[r2SCAN meta-GGA] rubidium tin oxide (Rb2SnO2) (space group P2_12_12_1) (remark: without LO-TO splitting): highest Γ-point phonon frequency = 620 cm^-1
[r²SCAN+rVV10] Ir(SO4)2 (space group C2/m) (remark: has imaginary modes; without LO-TO splitting): highest Γ-point phonon frequency = 1356 cm^-1
[r²SCAN+rVV10] Ba2SnBiAs (space group P21/m) (remark: without LO-TO splitting): highest Γ-point phonon frequency = 217 cm^-1
[r2SCAN meta-GGA] AlIrF6 (space group R-3) (remark: without LO-TO splitting): highest Γ-point phonon frequency = 668 cm^-1
[r²SCAN+U] pyrochlore Dy2V2O7 (remark: without LO-TO splitting): highest Γ-point phonon frequency = 746 cm^-1
[r²SCAN+rVV10] bismuth thiophosphate (BiPS4) (space group Ibca) (remark: has imaginary modes; without LO-TO splitting): highest Γ-point phonon frequency = 576 cm^-1
[r²SCAN+U] barium tantalum vanadium oxide (Ba2TaVO6) (space group I4/mmm) (remark: without LO-TO splitting): highest Γ-point phonon frequency = 791 cm^-1
[r2SCAN meta-GGA] CsY(BH4)4 (space group I4_1/a) (remark: has imaginary modes; without LO-TO splitting): highest Γ-point phonon frequency = 2586 cm^-1
[r2SCAN meta-GGA] K2PdH4 (space group I4/mmm) (remark: without LO-TO splitting): highest Γ-point phonon frequency = 1876 cm^-1
[r2SCAN meta-GGA] KO2 (space group C2/c) (remark: has imaginary modes; without LO-TO splitting): highest Γ-point phonon frequency = 1202 cm^-1; vs expt.: KO2 (I4/mmm): highest zone-centre phonon = 1145 cm⁻¹ (powder, 295 K, Raman)
[r2SCAN meta-GGA] lanthanum copper fluoride (LaCu2F6) (space group C2/m) (remark: without LO-TO splitting): highest Γ-point phonon frequency = 446 cm^-1
[r2SCAN meta-GGA] BaCaSn intermetallic (space group P6_3mc) (remark: has imaginary modes; without LO-TO splitting): highest Γ-point phonon frequency = 180 cm^-1
[r2SCAN meta-GGA] Mg4SnGe (space group R-3m) (remark: without LO-TO splitting): highest Γ-point phonon frequency = 275 cm^-1
[r²SCAN+U] CoF2 (space group P42/mnm) (remark: without LO-TO splitting): highest Γ-point phonon frequency = 516 cm^-1
[r²SCAN+rVV10] AgAlP2S6 (space group C2) (remark: without LO-TO splitting): highest Γ-point phonon frequency = 561 cm^-1
[r2SCAN meta-GGA] ordered In0.5Al0.5BO3 (space group R-3) (remark: without LO-TO splitting): highest Γ-point phonon frequency = 1258 cm^-1
[r²SCAN+U] MnSb2O6Te (space group C2/c) (remark: has imaginary modes; without LO-TO splitting): highest Γ-point phonon frequency = 679 cm^-1
[r2SCAN meta-GGA] Lu(SeO3)F (space group P2_1/c) (remark: without LO-TO splitting): highest Γ-point phonon frequency = 839 cm^-1
[r2SCAN meta-GGA] sodium barium protactinium oxide (NaBa3PaO6) (space group R-3c) (remark: without LO-TO splitting): highest Γ-point phonon frequency = 651 cm^-1
[r2SCAN meta-GGA] RbVO2(SO4) (space group P2_12_12_1) (remark: without LO-TO splitting): highest Γ-point phonon frequency = 1311 cm^-1
[r2SCAN meta-GGA] magnesium platinum silicide (Mg5Pt10Si16) (space group F-43m) (remark: without LO-TO splitting): highest Γ-point phonon frequency = 487 cm^-1
[r²SCAN+U] calcium vanadium oxide (CaV2O4) (space group C222_1) (remark: without LO-TO splitting): highest Γ-point phonon frequency = 644 cm^-1
[r2SCAN meta-GGA] Zr2FePdBi2 intermetallic (space group I-42d) (remark: without LO-TO splitting): highest Γ-point phonon frequency = 234 cm^-1
[r2SCAN meta-GGA] CdSiN2 (space group Pna2_1) (remark: without LO-TO splitting): highest Γ-point phonon frequency = 968 cm^-1
[r²SCAN+U] γ-Fe2WO6 (remark: without LO-TO splitting): highest Γ-point phonon frequency = 848 cm^-1
[r2SCAN meta-GGA] Ag2Cr2PS6 (space group C2/m) (remark: has imaginary modes; without LO-TO splitting): highest Γ-point phonon frequency = 420 cm^-1
[r2SCAN meta-GGA] zinc cobalt selenide (ZnCo2Se4) (space group Fd-3m) (remark: without LO-TO splitting): highest Γ-point phonon frequency = 303 cm^-1
[r2SCAN meta-GGA] Ca3Ga3SbSi2O14 (space group P321) (remark: without LO-TO splitting): highest Γ-point phonon frequency = 997 cm^-1
[r²SCAN+U] Ba3MnSb2O9 (space group C2/c) (remark: without LO-TO splitting): highest Γ-point phonon frequency = 730 cm^-1
[r²SCAN+U] nickel aluminum chromium oxide (NiAlCrO4) (space group P4_122) (remark: without LO-TO splitting): highest Γ-point phonon frequency = 757 cm^-1
[r2SCAN meta-GGA] Sr4MgRe2O12 (space group R-3m) (remark: has imaginary modes; without LO-TO splitting): highest Γ-point phonon frequency = 870 cm^-1
[r2SCAN meta-GGA] BaCa2AgF8 (space group P-1) (remark: without LO-TO splitting): highest Γ-point phonon frequency = 438 cm^-1